CoIn6 [P4/mmm], uniaxial strain ε = +1% along [100] | DFT-HSE06 | volume: 23.2 Å³ per atom
NiCu4Al2 [I4mm] | BEEF-vdW | volume: 13.0 Å³ per atom
TaMo2S3Se3 [Cm] | r2SCAN+rVV10 | volume: 20.4 Å³ per atom
δ-AuSn [P63/mmc] | AM05 | volume: 22.8 Å³ per atom [lab value: volume = 22.35 Å³/atom (diffraction)]
KLiNb2S6 [R3] | DFT-PBEsol | volume: 25.0 Å³ per atom
YZnAl4 [F-43m] | AM05 | volume: 18.6 Å³ per atom
CV2 [P-3m1], under biaxial strain of +2% in the (11-20) plane | GFN1-xTB (tight binding) | volume: 11.2 Å³ per atom [lab value: unstrained CV2 (Pbcn): volume = 10.99 Å³/atom (diffraction)]
Ca3ZnO [Pm-3m], under biaxial strain of +1% in the (110) plane | AM05 | volume: 22.0 Å³ per atom
Hf3Ta3Si4 [Amm2] | DFT-r2SCAN | volume: 16.7 Å³ per atom
RbCuSi2 [P42/mmc] | BEEF-vdW | volume: 45.8 Å³ per atom
BaAsO3 [Fm-3m] | MACE-MPA-0 (machine-learned potential) | volume: 13.7 Å³ per atom
CsCoBr3 [P63/mmc] | DFT-r2SCAN | volume: 31.6 Å³ per atom
Ba2Mg2As2O [I4/mmm] | DFT-PBEsol | volume: 23.1 Å³ per atom
NdSF [P4/nmm] | CHGNet 0.3.0 (machine-learned potential) | volume: 18.2 Å³ per atom [lab value: volume = 17.76 Å³/atom (diffraction)]
uranium(V,VI) oxide (U3O8) [P-31m] | CHGNet 0.3.0 (machine-learned potential) | volume: 13.8 Å³ per atom [lab value: volume = 15.12 Å³/atom (diffraction)]
CuCo2Ni [I-4m2] | DFT (LDA) | volume: 10.2 Å³ per atom